PBE predicts that AuAsF4 [Cmmm] has a volume per atom of 18 A^3/atom.
optB88-vdW predicts that WC-type niobium(III) nitride (+2% isotropic strain within the (0001) plane) has a volume per atom of 11 A^3/atom. Measurements on unstrained NbN (P-6m2) find a volume of 10.44 Å³/atom (diffraction).
MACE-MPA-0 (machine-learned potential) gives CeZr3 [Pm-3m, #221] a volume per atom of 24 A^3/atom.
PBEsol predicts that Ca3H2I4 [I4/mmm, #139] (at 1.5 gigapascals) has a volume per atom of 35 A^3/atom.
non-SCC DFTB (tight binding) predicts that silicon(IV) oxide [C2221, #20] has a volume per atom of 14 A^3/atom. When SiO2 (C2221) is measured, the volume is 15.08 Å³/atom (diffraction).
PBE predicts that titanium(III) nitride has a volume per atom of 10 A^3/atom. As measured, TiN (Fm-3m) has a volume of 9.51 Å³/atom (diffraction).
LDA predicts that wurtzite indium monoarsenide [P63mc, #186] has a volume per atom of 28 A^3/atom. As measured, InAs (F-43m) has a volume of 27.79 Å³/atom (diffraction).
PET-OMat-S (machine-learned potential) predicts that bromargyrite (silver monobromide) (at 1.5 gigapascals) has a volume per atom of 24 A^3/atom. Experiment gives AgBr (Fm-3m) at ambient pressure a volume of 24.07 Å³/atom (diffraction).